According to PBE, L12-ordered Fe$_{3}$Pd (remark: doubtful) has a mean Fermi velocity of 2.791 10⁵ m/s.

According to PBE, strontium copper tellurate (Fm-3m, cubic) (remark: without LO-TO splitting) has a highest zone-center phonon frequency of 556 cm⁻¹. As measured, Sr2CuTeO6 (I4/m) has a highest zone-centre phonon of 750.6 cm⁻¹ (polycrystal, 295 K, Raman).

According to PBE, Ca$_{3}$PBi (P$\bar{6}$m2, #187) (lattice fixed to that of Sr$_{3}$PBi) has a mean distance to the nearest neighbour of 3.071 Å and a mean distance from the Ca site to its first shell of neighbours of 2.970 Å.

According to PBE+D3(BJ), GeSSe (P3m1) has a shear modulus (Hill average) of 22.70 GPa, a Young's modulus (Hill average) of 57.12 GPa, an elastic constant C11 of 129.3 GPa, an elastic constant C12 of 42.96 GPa, an elastic constant C13 of 14.96 GPa and an elastic constant C33 of 34.04 GPa.

At the rev-vdW-DF2 level, V2WMoS8 (P-6m2) shows a volume of 17.5 Å³ per atom.

According to PBEsol, ScPb$_{2}$NbO$_{6}$ (Amm2, #38) (+1% (001) biaxial strain) has a lattice constant a of 8.113 Å, a lattice constant b of 5.852 Å, a lattice constant c of 5.848 Å, a density of 7.753 g/cm³, a mean distance to the nearest neighbour of 2.033 Å and a longest distance from Pb to its first shell of neighbours of 2.455 Å.

At the PBE level, TlPbI3 (Pm-3m) shows an elastic constant C44 of 1.90 GPa and a Poisson's ratio (Hill average) of 0.344.

According to PW91, an ultrathin sheet of CuC$_{2}$N$_{2}$Te$_{2}$ (remark: doubtful) has a work function of 4.03 eV.